Formula, Symmetry, Case, Method, Remark, Calculated band gap [eV], lab value
barium manganese oxide BaMnO4, Pnma, -, HSE06, -, 1.79, -
cadmium indium fluoride CdIn2F4, I4/mmm, -, HSE06, -, 1.16, -
Bi2SeS2, Pnma, -, HSE06, -, 1.86, -
NaHgAsO4, Cmcm, -, HSE06, -, 2.33, -
thallium lead tin telluride Tl8PbSnTe6, I4/m, -, HSE06, -, 0.31, -
Ag2MgGeSe4, I-4, -, HSE06 with spin-orbit coupling, -, 1.52, -
cesium strontium chloride Cs2SrCl4, I4/mmm, -, HSE06, -, 6.15, -
CuAl3P2Se2, P-4m2, -, an optimally tuned hybrid with spin-orbit coupling, -, 2.23, -
intermetallic Ti3Ir3Al2, R3m, -, r2SCAN, without spin-orbit coupling, 0.09, -
CaHf(PO4)2, C2/m, -, an optimally tuned hybrid with spin-orbit coupling, -, 8.13, -
Zn16RuSi15O48, P1, -, HSE06, -, 2.70, -
Nd2InTe, Cmcm, -, HSE06, 4f levels left out, 0.00, -
Ag8Cd4Si4TeS15, Cm, -, r2SCANh, -, 1.63, -
hafnium gold antimonide Hf2AuSb3, P-4m2, -, r2SCAN, -, 0.00, -
intermetallic LaNi3PdGa, P2/m, -, r2SCAN, -, 0.00, -
AgAuSc2O4, P-3m1, -, DD-RSH-CAM with spin-orbit coupling, -, 2.77, -
Cu2SiSe3, Cc, -, HSEsol, -, 1.52, -
Pb3SiO8, P3221, -, HSE06, -, 0.19, -
lithium fluoride Li4F3, R-3m, -, r2SCAN+D4, -, 0.00, -
bismuth gallium oxide Bi2Ga4O9, Pbam, -, evGW0, -, 5.13, band gap = 2.75 eV (powder)
Ba(BrO3)2·H2O, C2/c, -, HSE06, -, 5.98, -
LaLuO3, Pnma, -, HSE06, -, 6.33, "optical gap = 5.6 eV (at an unstated temperature, on a single crystal)"
ZnBe2S3, Fdd2, -, r2SCAN, -, 3.57, -
lithium tantalum oxide LiTa6O15, Pmc21, -, HSE06, -, 0.00, -
holmium gallium selenide Ho3GaSe2, Immm, -, HSE06, 4f levels left out, 0.00, -
Ag2HgSiSe2S2, C2, -, DD-r2SCANH with spin-orbit coupling, -, 1.38, -
Mg8Cd8Te3Se12S, C2, -, HSEsol, -, 2.31, -
intermetallic Ta7W8Zn, P-43m, nonmagnetic calculation, r2SCAN, -, 0.00, -
Cd11Ti(CN2)12, C2/m, -, B3LYP, -, 1.53, -
strontium aluminum telluride SrAl2Te4, I422, -, HSE06, -, 2.22, -
Hg5In2Se8, I-4m2, -, HSE06, -, 0.84, -
tetragonal Sr2ZnMoO6, -, -, r2SCAN, -, 2.51, "band gap = 2.7 eV (powder, diffuse reflectance)"